trigonal AlInP2 (P3m1), (11-20) in-plane biaxial strain of +2%, no out-of-plane cell relaxation by PBEsol (remark: doubtful) → static relative permittivity 12.3
tetragonal GeSnO4 (P-4m2) by PBE → mean atomic volume 11.4 Å3/atom
WMoO2S2 (P-6m2), at 4 GPa by LDA → density of states N(E) averaged over approximately EF ± 0.2 eV 0.125 states/eV per atom
NbSe2, 2D form, under an in-plane biaxial strain of -0.5% by LDA → density of states N(E) averaged over approximately EF ± 0.2 eV 0.926 states/eV per atom, strain energy 0.665 meV per atom, average in-plane stress σ2D (+ tensile, − compressive) -0.665 N/m
hexagonal ZrN (P63/mmc), uniaxially strained by -2% along [1-100] by SevenNet-l3i5 (machine-learned potential) → mean atomic volume 12.2 Å3/atom [experiment: unstrained ZrN (Fm-3m): volume = 11.99 Å³/atom (diffraction)]
GaInSe2, 2D form by SCAN (remark: doubtful) → VBM depth below vacuum 6.08 eV
rhombohedral ZnY2O4 (R3m) by TPSS (remark: doubtful: it includes the strain energy of another functional's geometry) → heat of formation -2.88 eV atom⁻¹
Cd3ZnSeTe3 (R3m) by HSE06 → theoretical bandgap 1.23 eV